Task: estimate the r2SCAN result for ScNa3Ge2O7 (Pnma).
Answer: static εr 10.0

Q: What does PBEsol give for Pt3Li5Sb3 (I-4m2) (wavelength: 633, thickness: 10)?
A: The a* (CIE 1976 L*a*b*) is 35, the b* is 28, the chroma is 45, the solar absorptance αs (flat surface) is 33 %, the visible light transmission (VLT) at 10 nm film thickness is 77 % and the hyperbolic bandwidth is 0.00 eV.

Task: estimate the r2SCAN+D4 result for Mo2CCl2 (P-3m1).
Answer: magnetic moment 0.00 μB/atom

Task: estimate the PBEsol result for Heusler GaPd2Li.
Answer: volume 13.3 Å^3/atom

Task: estimate the HSE06 result for NbOBr3 (P-421m).
Answer: calculated Eg 3.00 eV

Task: estimate the r2SCAN+D4 result for LiGe2Cl3 (P-3m1).
Answer: mh* along the lightest direction 0.39 m₀, splitting between the top two valence bands at the VBM 0.00 eV and mean conduction-band effective mass parallel to the layers 0.05 m₀

Q: What does r2SCAN give for alpha-NaSbS2?
A: The volume is 24.4 Å^3/atom.
When NaSbS2 (P-1) is measured, the volume is 23.95 Å³/atom (diffraction).

Task: estimate the r2SCAN result for vacancy-ordered double perovskite ZrTl2Cl6.
Answer: electronic dielectric constant 3.66, lowest optic-mode frequency ω_opt,min -37 cm-1, frequency of the highest optical mode at the Γ point (LO–TO splitting included) 343 cm-1, maximum refractive index n over all polarization directions 1.91 and maximum principal value of the zirconium Born effective charge tensor 4.39 e